DFT results

crystal	space group	case	method	result	observed
CdO	Fm-3m	Cl substituting for O, 1 in 16	GGA-PBE	unit-cell parameter a 4.847 Å; mean dopant-site bond length (CN = 6) 2.618 Å; change in cell volume per atom 4.070 %	-
CuAu7	Fm-3m	-	GGA-PBE	unit-cell parameter a 8.214 Å	-
InAlB4N6	Cm	Zn substituting for B (site 2 of 4), 1 in 12	GGA-PBEsol	unit-cell parameter a 10.89 Å; lattice constant b 2.793 Å; unit cell dimension c 6.702 Å; mean dopant-site bond length (CN = 4) 1.945 Å; change in cell volume per atom 3.739 %	-
SnSe2	I-42d	-	GGA-PBE	unit-cell parameter a 6.299 Å; unit cell dimension c 10.46 Å; crystallographic density Dx 4.426 g/cm3; mean NN distance 2.576 Å; shortest interatomic distance 2.576 Å	SnSe2 (trigonal, P-3m1): density = 6.01 g/cm³
Al₂GaInN₄	R3m, rhombohedral	Sn_In defect, 1 of 4 replaced	GGA-PBE	unit-cell parameter a 3.244 Å; unit cell dimension c 32.30 Å; mean dopant-site bond length (CN = 4) 2.105 Å; change in cell volume per atom 0.430 %	-
W₃GeSi₅	Fmm2, orthorhombic	-	GGA-PBE	unit-cell parameter a 4.598 Å; lattice constant b 13.79 Å; unit cell dimension c 7.941 Å; crystallographic density Dx 10.08 g/cm3; mean NN distance 2.613 Å; shortest interatomic distance 2.597 Å	-
fcc cobalt	-	-	r2SCAN meta-GGA	unit-cell parameter a 3.511 Å	a = 3.561 Å (cubic)
L11 PtAg	R-3m	Li substituting for Ag, 12.5% Li	r2SCAN meta-GGA	unit-cell parameter a 2.787 Å; unit cell dimension c 14.08 Å; mean dopant-site bond length (CN = 12) 2.799 Å; change in cell volume per atom -1.621 %	-
Ga₂TeS	-	two-dimensional (2D) nanosheet	r2SCAN meta-GGA	unit-cell parameter a 3.852 Å; mean NN distance 2.470 Å; out-of-plane distance between the outermost atoms 4.746 Å; mean S–neighbor distance (3 nearest neighbors) 2.418 Å	-
NbHfTiC₃	P3m1, trigonal	-	GGA-PBEsol	unit-cell parameter a 3.152 Å; unit cell dimension c 7.695 Å	-
magnesium sulphide (MgS)	P3m1, trigonal	-	r2SCAN meta-GGA	unit-cell parameter a 4.009 Å; unit cell dimension c 26.08 Å	-
scheelite-type zirconium germanate	-	-	GGA-PBEsol	unit-cell parameter a 4.869 Å; unit cell dimension c 10.54 Å; crystallographic density Dx 6.061 g/cm3; mean NN distance 1.840 Å; shortest interatomic distance 1.780 Å	a = 4.866, c = 10.55 Å (diffraction)